Calculated properties

Formula	Symmetry	Case	Method	Remark	Result	measured
SrYAl4	F-43m	-	PBEsol	without LO-TO splitting	top zone-centre optical mode 355 cm⁻¹	-
rhombohedral In<sub>4</sub>Al<sub>3</sub>NP<sub>6</sub>	No. 160	cell parameters taken from Ga<sub>4</sub>Al<sub>3</sub>NP<sub>6</sub>	r2SCAN	-	nearest-neighbor distance averaged over all atoms 2.272 Å; average distance from the In site to the atoms in its nearest-neighbour shell 2.365 Å	-
RbAuH2	R-3m	-	r²SCAN+D3(BJ)	-	atomic volume 24.0 A^3/atom	-
Mo3Cu2Al3	P3m1	-	HSE06	-	calculated energy band gap 0.00 eV	-
Al2O3	P63/mmc	at 8 GPa	rSCAN	-	atomic volume 8.7 A^3/atom	Al2O3 (R-3c) at ambient pressure: volume 8.50 Å³/atom (diffraction)
monoclinic As<sub>2</sub>S<sub>3</sub>	No. 12	-	HSE12	-	calculated energy band gap 1.66 eV	As2S3 (amorphous): optical gap 2.32 eV (300 K, liquid quenched)
trigonal Sc<sub>2</sub>O<sub>2</sub>Te	No. 164	-	PBEsol	without LO-TO splitting	top zone-centre optical mode 469 cm⁻¹	-
cubic BiYF<sub>6</sub>	No. 225	-	PBEsol	-	static k value 7.8	-
orthorhombic TaV<sub>2</sub>W<sub>3</sub>	No. 38	-	PET-OMAD-S (machine-learned potential)	-	E<sub>f</sub> -0.05 eV atom⁻¹	-
CsBiSTe	R3m	-	PET-OMat-S+D3(BJ) (machine-learned potential)	-	elastic modulus C<sub>44</sub> 20.02 GPa; Poisson's ratio from the Hill-averaged bulk and shear moduli 0.279; longitudinal sound velocity v<sub>l</sub> (polycrystalline) 3.020 km s⁻¹; transverse acoustic velocity v<sub>T</sub> in polycrystalline form 1.672 km s⁻¹; Debye temperature derived from elastic moduli 169.9 K	-
Cu2GeSTe2	Imm2	+3% uniaxial strain along [001]	WC	-	atomic volume 24.0 A^3/atom	-
rhombohedral BaBiO3	R-3	+2.25% biaxial strain in the (11-20) plane, other dimensions held	r2SCAN	-	nearest-neighbor distance averaged over all atoms 2.293 Å	-
monoclinic ScInAl<sub>2</sub>N<sub>4</sub>	No. 10	-	MACE-MPA-0 (machine-learned potential)	-	atomic volume 10.4 A^3/atom	-
GdGa3O6	R3	-2.4% uniaxial strain along [0001]	HSE06	-	maximum local spin moment 6.910 μ_B; strain energy E<sub>s</sub> 4.280 meV per atom; uniaxial normal stress (compression negative) -5.331 GPa	-
monoclinic KNaTl<sub>2</sub>I<sub>4</sub>	No. 10	-	WC	doubtful: it includes the strain energy of another functional's geometry	E<sub>f</sub> -1.10 eV atom⁻¹	-
tetragonal FeCu<sub>2</sub>Ga<sub>4</sub>	No. 139	ε<sub>biax</sub> = -1% in the (100) plane	PBEsol	-	wavenumber of the lowest-lying optical phonon at the Brillouin zone centre (negative if imaginary) 68.64 cm⁻¹	-
GdVO4	P4/nbm	-3% uniaxial strain along [110]	HSE06	-	atomic volume 11.9 A^3/atom	unstrained GdVO4 (I41/amd): volume 13.63 Å³/atom (diffraction)
FrLiHgS2	I-4m2	-	PBEsol	doubtful	average ε<sub>∞</sub> 5.968; long-wavelength index of refraction (isotropic average) 2.443	-
cubic Cu<sub>3</sub>As	No. 221	-	BLYP	-	highest zone-center phonon frequency of the computed cell 317.9 cm⁻¹	-
rhombohedral MoRu<sub>3</sub>Si<sub>4</sub>	No. 146	-	r2SCAN	-	theoretical density 7.986 g cm⁻³; nearest-neighbor distance averaged over all atoms 2.390 Å; a-axis length 6.692 Å; unit-cell parameter c 8.228 Å; ⟨d⟩ from the Mo site to its 13 NNs 2.714 Å	-
monoclinic La<sub>2</sub>YFe<sub>3</sub>Si<sub>6</sub>	No. 12	-	r2SCAN	-	D(E) averaged from about 0.4 eV below to about 0.4 eV above E<sub>F</sub> 0.703 states/eV per atom; highest zone-center phonon frequency of the computed cell 387.2 cm⁻¹; formation energy referenced to the R-3m phases of LaFeSi<sub>2</sub> and YFeSi<sub>2</sub> 14.21 meV per atom	-
orthorhombic SrCaPd<sub>2</sub>O<sub>6</sub>	No. 38	-	HSE06	-	a-axis length 7.429 Å; b lattice parameter 3.104 Å; unit-cell parameter c 10.07 Å; theoretical density 6.243 g cm⁻³; nearest-neighbor distance averaged over all atoms 2.074 Å	-
cubic KAg<sub>3</sub>HfSe<sub>4</sub>	No. 215	-	PBEsol+SOC	-	atomic volume 28.8 A^3/atom	-
orthorhombic Ca<sub>2</sub>Fe<sub>3</sub>CoSi<sub>4</sub>	No. 21	-	PET-OMat-S (machine-learned potential)	-	atomic volume 15.3 A^3/atom	-